Calculated properties

HSE06 predicts that AlPd5 (Cmmm) has a V/N of 14.6 Å³ per atom. PET-OMat-S (machine-learned potential) gives Al2Cu3CoHf2 (P3m1) a V/N of 15.0 Å³ per atom. r2SCAN predicts that SnIn3Pt4 (I4/mmm) has a V/N of 17.9 Å³ per atom. PBEsol predicts that NiCo2 (C2/m) has a V/N of 10.4 Å³ per atom. PBEsol predicts that HgBe3S4 (P-43m) has a V/N of 16.7 Å³ per atom. r2SCAN predicts that MoTa7 (R-3m) has a V/N of 17.7 Å³ per atom. r2SCAN+SOC predicts that La2SiO5 (C2/c) (+1.5% biaxial strain in the (001) plane) has a V/N of 16.6 Å³ per atom. HSE06 predicts that MoVHf2N2 (Amm2) has a V/N of 13.2 Å³ per atom. rVV10 gives S (P42/mnm) a V/N of 23.8 Å³ per atom. Experiment gives S (Fddd) a volume of 25.76 Å³/atom (298 K, diffraction). HISS predicts that Cu3CS4 (I-42m) has a V/N of 15.4 Å³ per atom. r2SCAN gives VMo3 (Fm-3m) (at 5 GPa) a V/N of 14.8 Å³ per atom. r2SCAN gives Al2In3Sb5 (C2/m) a V/N of 26.3 Å³ per atom. PBEsol predicts that Na2GeI4 (I4/mmm) has a V/N of 38.0 Å³ per atom. PET-OMat-S (machine-learned potential) gives Fe3Ta2Zr (P4/mmm) (+2.4% (001) biaxial strain) a V/N of 15.2 Å³ per atom. PET-MAD-S 1.6 (machine-learned potential) gives ZnCd2Sc (Fm-3m) a V/N of 19.0 Å³ per atom. HSE06 predicts that tetragonal silver gallium disulfide (+1.6% (110) biaxial strain) has a V/N of 22.1 Å³ per atom. In the lab, unstrained AgGaS2 (I-42d) shows a volume of 21.15 Å³/atom (diffraction).